AlY2InN4 (P-4m2, No. 115) was studied in MACE-MPA-0 (machine-learned potential) (remark: without LO-TO splitting), where its highest Γ-point phonon frequency equals 673 1/cm.
Within PET-OMat-S (machine-learned potential), Al4InSb5 (Cm, No. 8) (remark: without LO-TO splitting) is found to have a highest Γ-point phonon frequency of 306 1/cm.
NaICl2 (R-3m, No. 166) was studied in DFT-LDA (remark: without LO-TO splitting), where its highest Γ-point phonon frequency equals 263 1/cm.
A 2D sheet of MoWS4 (+4% biaxial strain in its plane) was studied in DFT-LDA (remark: without LO-TO splitting), where its highest Γ-point phonon frequency equals 444 1/cm.
Within GGA-PBEsol, ZnCdTe2 (P3m1, No. 156) (-1.5% uniaxial strain along [11-20]) (remark: without LO-TO splitting) is found to have a highest Γ-point phonon frequency of 177 1/cm.
Within r2SCAN meta-GGA, Ga2AlP3 (P3m1) (remark: without LO-TO splitting) is found to have a highest Γ-point phonon frequency of 472 1/cm.
Y2InGaAs4 (P4/mmm, No. 123) was studied in PET-OMAD-S (machine-learned potential) (remark: without LO-TO splitting), where its highest Γ-point phonon frequency equals 211 1/cm.
ZnHgSTe (P3m1, No. 156) (at 4.5 GPa) was studied in Stillinger-Weber (force field) (remark: without LO-TO splitting), where its highest Γ-point phonon frequency equals 436 1/cm.
NiBe (Pm-3m, No. 221) was studied in GGA-PBEsol (remark: without LO-TO splitting), where its highest Γ-point phonon frequency equals 501 1/cm.
Within GGA-PBEsol, CoVSi (F-43m, No. 216) (remark: without LO-TO splitting) is found to have a highest Γ-point phonon frequency of 373 1/cm.
Within GGA-PBEsol, GeSi3 (P2/m, No. 10) (-0.8% biaxial strain in the (100) plane) (remark: without LO-TO splitting) is found to have a highest Γ-point phonon frequency of 500 1/cm. Experimentally, Si0.75Ge0.25 (diamond-type random alloy, Fd-3m) has a highest zone-centre phonon of 502 cm⁻¹ (film, 300 K, Raman scattering).
VTa3O10 (Pm, No. 6) (+1.5% biaxial strain in the (100) plane, other dimensions held) was studied in PET-MAD-S 1.6 (machine-learned potential) (remark: without LO-TO splitting), where its highest Γ-point phonon frequency equals 946 1/cm.
ZnMg2O3 (I4/mmm, No. 139) (+1.6% uniaxial strain along [100]) was studied in DFT-LDA (remark: without LO-TO splitting), where its highest Γ-point phonon frequency equals 574 1/cm.
A sheet of WSeTe was studied in Stillinger-Weber (force field) (remark: without LO-TO splitting), where its highest Γ-point phonon frequency equals 343 1/cm.
Na3AsSe3 (R3c, No. 161) was studied in SevenNet-l3i5+D3(BJ) (machine-learned potential) (remark: without LO-TO splitting), where its highest Γ-point phonon frequency equals 225 1/cm.
Within SevenNet-0 (machine-learned potential), LaH2F (P6/mmm) (-0.8% uniaxial strain along [11-20]) (remark: without LO-TO splitting) is found to have a highest Γ-point phonon frequency of 1201 1/cm.
Within r2SCAN meta-GGA, Au2Pb (Fd-3m) (-0.8% biaxial strain in the (001) plane) (remark: doubtful: the k-mesh, or the interpolation on it, may be too coarse; without LO-TO splitting) is found to have a highest Γ-point phonon frequency of 177 1/cm.
NiCoIrSi6 (I4mm, No. 107) was studied in MACE-MPA-0 (machine-learned potential) (remark: without LO-TO splitting), where its highest Γ-point phonon frequency equals 359 1/cm.
Within GGA-PBEsol, a 2D sheet of Sn2GeSe6 (+6% biaxial strain in its plane) (remark: without LO-TO splitting) is found to have a highest Γ-point phonon frequency of 247 1/cm.
wurtzite MgO (P63mc) (+1.6% uniaxial strain along [0001]) was studied in r2SCAN meta-GGA (remark: without LO-TO splitting), where its highest Γ-point phonon frequency equals 541 1/cm. In experiments on unstrained MgO (rocksalt, Fm-3m), the highest zone-centre phonon is 401 cm⁻¹ (powder, IR absorption).
Within CHGNet 0.3.0 (machine-learned potential), K3Cl2Br (P-3m1, No. 164) (+1% biaxial strain in the (0001) plane) (remark: without LO-TO splitting) is found to have a highest Γ-point phonon frequency of 102 1/cm.
Within r2SCAN meta-GGA, beta-Mg3As2 (P-3m1, No. 164) (remark: without LO-TO splitting) is found to have a highest Γ-point phonon frequency of 292 1/cm.
Ga2In3Sb5 (Cm, No. 8) was studied in PET-MAD-S 1.6+D3(BJ) (machine-learned potential) (remark: without LO-TO splitting), where its highest Γ-point phonon frequency equals 210 1/cm.
Li2HCl (R-3m, No. 166) was studied in GGA-PBEsol (remark: without LO-TO splitting), where its highest Γ-point phonon frequency equals 745 1/cm.
Within DFT-LDA, BN (P-6m2) (-0.8% biaxial strain in the (0001) plane) (remark: without LO-TO splitting) is found to have a highest Γ-point phonon frequency of 1442 1/cm. When unstrained BN (hexagonal, AA' stacking, P63/mmc) is measured, the highest zone-centre phonon is 1367 cm⁻¹ (infrared spectroscopy).
L12 PtFe3 (Pm-3m, No. 221) was studied in GGA-PBEsol (remark: without LO-TO splitting), where its highest Γ-point phonon frequency equals 287 1/cm.
Sn2Te2SeS (Pm, No. 6) was studied in PET-MAD-S 1.6 (machine-learned potential) (remark: without LO-TO splitting), where its highest Γ-point phonon frequency equals 272 1/cm.
YRh3C (Pm-3m) (-1.5% uniaxial strain along [111]) was studied in r²SCAN+D3(BJ) (remark: without LO-TO splitting), where its highest Γ-point phonon frequency equals 352 1/cm.
4H-SiC (P6_3mc, No. 186) (+1.5% biaxial strain in the (0001) plane) was studied in non-SCC DFTB (tight binding) (remark: without LO-TO splitting), where its highest Γ-point phonon frequency equals 776 1/cm. Measurements on unstrained SiC (3-layer polytype, F-43m) find a highest zone-centre phonon of 795 cm⁻¹ (Raman).
Within PET-MAD-S 1.6 (machine-learned potential), a sheet of GeSSe (on the lattice of SnSSe) (remark: without LO-TO splitting) is found to have a highest Γ-point phonon frequency of 325 1/cm.
Within SevenNet-0 (machine-learned potential), PdZnO2 (Pmna, No. 53) (remark: without LO-TO splitting) is found to have a highest Γ-point phonon frequency of 547 1/cm.
Within MACE-MPA-0 (machine-learned potential), GaIn2BTe6 (P-6m2, No. 187) (remark: without LO-TO splitting) is found to have a highest Γ-point phonon frequency of 377 1/cm.